ScBi4Se7 in P-3m1 by r²SCAN+SOC (remark: doubtful: it includes the strain energy of another functional's geometry) → formation energy -0.59 eV per atom
rhombohedral double perovskite Ba₂BiTaO₆ by DD-RSH-CAM → theoretical smallest direct gap 4.218 eV, median energy of the optical transitions 8.700 eV [experimental value: Ba2BiTaO6 (R-3): band gap 3.2 eV (film, 40 nm, optical absorption)]
Hf₃PtS₂Se₆ in P2/m, no. 10, uniaxial strain ε = -1% along [010] by PET-OMat-S+D3(BJ) (machine-learned potential) → volume 22.6 Å³ per atom
Pb5Zn2Se2Te5 in R3m by r²SCAN → mean electron effective mass 0.22 electron masses
La₂CrCu₃P₄ in P4̄m2, no. 115 by optB88-vdW → net magnetic moment 0.44 μB per atom
ordered In₀.₂₅Al₀.₇₅As₀.₂₅Sb₀.₇₅ in R3m, no. 160 by r²SCAN → formation energy -0.31 eV per atom
SbNO₂F₆ in Cmmm, no. 65, at 8 gigapascals by HSE06+D3 → volume 11.2 Å³ per atom
PbHg₄S₅ in I4/mmm, no. 139, at the lattice parameters of PbCd₄S₅ by vdW-DF → theoretical band gap 0.00 eV
Zr₂FeIr₂CoAl₂ in P4̄m2, no. 115, uniaxial strain ε = +1% along [001] by r²SCAN → net magnetic moment 0.12 μB per atom
cobalt metagermanate in Cmcm, no. 63, at the lattice parameters of MnGeO₃ by HSE → net magnetic moment 0.60 μB per atom
BaSrZrTaO₆ in P4/nmm, no. 129 by rev-vdW-DF2 → density of states within about 0.4 eV of the Fermi level 0.196 states/eV per atom
MnPSe₄ in C2/m, no. 12 by HSE → theoretical band gap 0.00 eV
Mn2STe in I-42d by r²SCAN (remark: not the ground state) → bulk modulus 53 GPa
NaClF in I4/mmm, no. 139, +1.6% biaxial strain in (110), no Poisson relaxation by mBEEF → mean electron effective mass 1.23 electron masses
V₃Ta₂Al in P4/mmm, no. 123, at the lattice parameters of V₃W₂Al by r²SCAN → mean distance to the nearest neighbour 2.644 Å, mean distance from the Ta site to its 14 nearest neighbours 2.849 Å
RhCu₃ in I4/mmm, no. 139 by r²SCAN → lattice constant a 3.689 Å, lattice constant c 7.166 Å, density 9.995 g/cm³, mean distance to the nearest neighbour 2.571 Å, shortest distance from Cu to its first shell of neighbours 2.571 Å, longest distance from Cu to its first shell of neighbours 2.609 Å